Calculated properties

Within r2SCAN meta-GGA, Ba2Mn3CdAs4 (C222) is found to have a net magnetic moment of 0.50 μB per atom.
LiZnBN2 (I-4m2) was studied in r2SCAN meta-GGA, where its net magnetic moment equals 0.00 μB per atom.
BaSiN2 (I-42d) was studied in r2SCAN meta-GGA, where its net magnetic moment equals 0.00 μB per atom.
Zr5Pt3O (P63/mcm) was studied in r2SCAN meta-GGA, where its net magnetic moment equals 0.00 μB per atom.
Li3PrBi2 (P-3m1) was studied in DFT (PBE) (remark: 4f moments left out), where its net magnetic moment equals 0.00 μB per atom.
Sr(PF6)2 (strontium hexafluorophosphate) (P-4m2) was studied in r²SCAN+rVV10, where its net magnetic moment equals 0.00 μB per atom.
Mn2VSbO6 (R-3) was studied in r²SCAN+U (remark: the magnetic order is undecided), where its net magnetic moment equals 0.00 μB per atom.
LiCoPO4 (lithium cobalt(II) phosphate) (Pc) was studied in PBE+U, where its net magnetic moment equals 0.00 μB per atom. In the lab, LiCoPO4 (olivine, orthorhombic, Pnma) shows a saturation moment per atom of 0.5143 μB (along b, pulsed-field magnetization).